Simulation summary

When tetragonal VGdO4 in P4/nbm, no. 125 is calculated with hybrid DFT (HSE06) (remark: without LO-TO splitting), the highest zone-center phonon is 850 cm-1. In the lab, VGdO4 (I41/a) shows a highest zone-centre phonon of 830 cm⁻¹ (Raman).

We ran PET-OMAD-S (machine-learned potential) on Mg3Zn3Se5Te in P3m1 (remark: without LO-TO splitting) and found that its highest zone-center phonon is 317 cm-1.

We ran DFT (PBEsol) on tetragonal ZnRh3Ag2 in P4/mmm, no. 123 (remark: without LO-TO splitting) and found that its highest zone-center phonon is 246 cm-1.

When orthorhombic Rh2TaB4 in Immm, no. 71 (under uniaxial strain of -1.5% in the [001] direction) is calculated with DFT (r2SCAN) (remark: without LO-TO splitting), the highest zone-center phonon is 774 cm-1.

We ran DFT (PBEsol) on tetragonal In2ZnTe4 in P-42m, no. 111 (remark: without LO-TO splitting) and found that its highest zone-center phonon is 179 cm-1. As measured, In2ZnTe4 (I-4) has a highest zone-centre phonon of 171 cm⁻¹ (far-infrared reflectivity).

We ran PET-OMAD-S (machine-learned potential) on cubic AlIrHfMg in F-43m, no. 216 (remark: without LO-TO splitting) and found that its highest zone-center phonon is 328 cm-1.

When GaAl2N3 in Immm is calculated with DFT (PBEsol) (remark: without LO-TO splitting), the highest zone-center phonon is 645 cm-1.

We ran DFT (PBEsol) on tetragonal Hf3Si2 in P4/mbm, no. 127 (-1% (001) biaxial strain) (remark: without LO-TO splitting) and found that its highest zone-center phonon is 435 cm-1.

We ran rigid-ion Morse (force field) on BaAl2TiO6 in R-3 (remark: without LO-TO splitting) and found that its highest zone-center phonon is 793 cm-1.

We ran PET-OMat-S (machine-learned potential) on HfNb2TiC4 in P2/m (remark: without LO-TO splitting) and found that its highest zone-center phonon is 717 cm-1.

When trigonal TiNb2SiC4 in P3m1, no. 156 (under uniaxial strain of +2.4% in the [11-20] direction) is calculated with DFT (PBEsol) (remark: without LO-TO splitting), the highest zone-center phonon is 699 cm-1.

We ran hybrid DFT (HSE06) on SrCuAgGeS3Se in P1 (remark: without LO-TO splitting) and found that its highest zone-center phonon is 403 cm-1.

We ran hybrid DFT (HSE06) on tetragonal ordered K2Te0.5Se0.5 in P4/mmm, no. 123 (remark: without LO-TO splitting) and found that its highest zone-center phonon is 146 cm-1.

We ran PET-MAD-S 1.6 (machine-learned potential) on TiGe in Pnma (on the lattice of ZrGe) (remark: without LO-TO splitting) and found that its highest zone-center phonon is 213 cm-1.

We ran rigid-ion Morse (force field) on rock-salt BaO in Fm-3m (-0.5% biaxial strain in the (001) plane) (remark: without LO-TO splitting) and found that its highest zone-center phonon is 282 cm-1. Experimentally, unstrained BaO (Fm-3m) has a highest zone-centre phonon of 146 cm⁻¹ (infrared TO mode).

When trigonal TiCrSi3C5 in P3m1, no. 156 is calculated with DFT (PBEsol) (remark: without LO-TO splitting), the highest zone-center phonon is 814 cm-1.